At the HSE06 level, Ga2In2Ca(100) (I4/mmm, no. 139) (d_slab = 9.1 Å) shows a workfunction of 4.03 eV.

At the DD-RSH-CAM level, vanadium on the yttrium site in monoclinic yttrium orthoniobate (substitution level 1/8) shows a calculated largest eigenvalue gap in the neighborhood of the Fermi level of 6.108 eV, a calculated E_LUMO − E_HOMO of 6.108 eV, a net spin magnetic moment per cell of 2 μ_B and a maximum site-projected spin moment of 1.740 μ_B. Measurements on undoped YNbO4 (C2/c) find a band gap of 4.1 eV (powder, absorption edge and luminescence excitation).

At the PBEsol level, ZrW2Cr3N6 (P312) shows an E_form of -0.69 eV/atom.

According to r2SCAN, germanium on the indium site (Ge_In) (next to 6 Cu and 6 In) in InCu (C2/m, no. 12) (substitution level 1/15) has a lattice parameter a of 12.70 Å, a cell length b of 4.425 Å, a cell parameter along the c axis of 7.407 Å, an avg. dopant–NN distance (12 neighbors) of 2.884 Å and a volume change per atom of -0.819 %.

According to PBEsol, the (11-20) surface of Co2NiAl4 (R3m) (4.1 Å film) has a workfunction of 4.19 eV.

According to HSE06, magnesium on the copper site (Mg_Cu) in stannite copper cadmium germanium selenide (I-42m, no. 121) (substitution level 1/8) (remark: doubtful: it includes the strain energy of another functional's geometry) has a ΔE_sub of -0.73 eV.

At the HSE06+D3 level, a two-dimensional (2D) nanosheet of CdI2-type vanadium dibromide (2 monolayers) (remark: not the ground state) shows an average nearest-neighbour interatomic distance of 2.646 Å, a geometric thickness (center to center of the outermost atoms) of 9.267 Å and a mean interlayer distance of 6.338 Å.

According to r2SCAN, Ca2Zr3O8 (C2/m) has a conduction-band effective mass of 1.10 m0.

At the PBEsol level, Pd2Sn2Te5Se3 (P1) shows an E_form of -0.19 eV/atom.

At the r2SCAN level, fluorine on the nitrogen site (F_N) in cubic gallium mononitride (substitution level 1/16) shows a ΔE_sub of 0.35 eV.

At the r2SCAN level, a neutral gallium vacancy (V_Ga) (site 3 of 3) in Ga5CoIr6 (Immm, no. 71) (periodic cell with 24 atoms) shows a density of states within about 0.4 eV of the Fermi energy of 0.310 states/eV per atom, a spin polarisation near the Fermi level of -13.01 %, a net spin magnetic moment per cell of 5.842 μ_B and a maximum site-projected spin moment of 2.232 μ_B.

At the CHGNet 0.3.0 (machine-learned potential) level, InIr2U2 (P4/mbm, no. 127) shows a cell volume per atom of 21.0 Å3/atom.

According to WC, Fe substituting for Si in SiO2 (I-42d) (25% Fe) (remark: doubtful: the cells may differ in a second way, such as a distortion that only some of them made, so their differences needn't come from the stated change) has a calculated largest eigenvalue gap in the neighborhood of the Fermi level of 2.442 eV and a calculated E_LUMO − E_HOMO of 0.000 eV. In experiments on undoped SiO2 (α-quartz, P3121), the band gap is 8.9 eV.

According to r2SCAN, Zn substituting for Tl in TlCdCl3 (Imma) (1 in 6) has a lattice parameter a of 7.347 Å, a cell length b of 10.15 Å, a cell parameter along the c axis of 7.439 Å, an avg. dopant–NN distance (5 neighbors) of 2.416 Å and a volume change per atom of 1.512 %.

According to MACE-MPA-0 (machine-learned potential), ZnRh2Ba2 (R-3m, no. 166) has a single-crystal elastic constant C44 of 1.83 GPa and a Poisson's ratio from the Hill-averaged bulk and shear moduli of 0.298.

According to HSE06, Pd4RhCa5(110) (P4/mmm, no. 123) (d_slab = 9.9 Å) (remark: doubtful: it includes the strain energy of another functional's geometry) has a surface energy σ of 0.79 J m⁻².